cubic Ba2YTaO6 (barium yttrium tantalate) (Fm-3m) | r²SCAN+D3 | cell parameter a: 8.436 Å [lab value: a = 8.435 Å (diffraction)]
triclinic CuWO4 (P-1) | optB86b-vdW | calculated min. direct gap: 0.59 eV
trigonal Pd2In3 (P-3m1) | LAK | ΔHf: -0.50 eV/atom [lab value: formation enthalpy = -0.591 eV per atom (at 300 K, by direct drop calorimetry)]
triclinic Cs2In2(Te4O10)(TeO3)2 (P-1), with r2SCAN cell and atomic positions | LC-ωPBE | calculated VBM–CBM gap: 9.55 eV
rutile-type ruthenium dioxide | DFT-r2SCAN (remark: in its own antiferromagnetic order) | net magnetic moment μ: 0.00 μB per atom
monoclinic Ga4SnSe7 (Pc) | optB88-vdW | average volume per atom: 27.3 Å3/atom [lab value: volume = 26.25 Å³/atom (293 K, diffraction)]
C15 LaRu2 (Fd-3m) | PET-OMATPES (a learned potential that was trained on r²SCAN), at its own relaxed structure and not DFT's | average volume per atom: 18.9 Å3/atom [lab value: volume = 19.49 Å³/atom (diffraction)]
rutile tin dioxide (P4_2/mnm), with r2SCAN cell and atomic positions | DFT-PBEsol (remark: on the structure from r²SCAN, of the electrons alone, at long wavelengths) | refraction index: 2.15 | birefringence: 0.0718 [lab value: refractive index = 1.997 (tetragonal, 293 K), size of the birefringence = 0.1 (cassiterite, single crystal, natural gem)]
cubic gallium nitride | HSEsol | highest Γ-point phonon frequency including LO-TO splitting: 762 cm⁻¹ | νLO(Γ): 762 cm⁻¹ [lab value: zone-centre LO phonon = 739 cm⁻¹ (zincblende)]
hexagonal CeNi2Al3 (P6/mmm) | r²SCAN+D3 | speed of sound for longitudinal waves: 6.19 km/s | shear sound velocity: 3.71 km/s | Debye temperature θD: 486 K
alpha-TeO2 (P41212) | DFT-PBEsol | ΔHf: -1.08 eV/atom [lab value: formation enthalpy = -322.6 kJ/mol, or -1.115 eV/atom (298 K)]
KEuGeS4 (P21) | r²SCAN+rVV10 (remark: the same as without the splitting, since it is a metal in r²SCAN+rVV10) | highest Γ-point phonon frequency including LO-TO splitting: 408 cm⁻¹
thio-LISICON Li4GeS4 | DFT-PBE | cell parameter a: 14.127 Å | unit-cell parameter b: 7.786 Å | cell parameter along the c axis: 6.209 Å [lab value: a = 14.034, b = 7.755, c = 6.15 Å (diffraction, on the paper's own axes)]
Mg7Si4O14(OH)2 (C2) | HSE06+D3 | shear modulus (isotropic average): 100 GPa | isotropic Young's modulus: 248 GPa | ν (polycrystalline): 0.233
Ba2GdInSe5 (Cmc21) | rev-vdW-DF2 (remark: in its own antiferromagnetic order) | net magnetic moment μ: 0.00 μB per atom
NaCl-type yttrium monosulfide | PET-OMAD, Reuss's bound at 300 K, on a structure that the potential relaxed and DFT didn't | compression modulus: 93 GPa [lab value: bulk modulus = 96.95 GPa]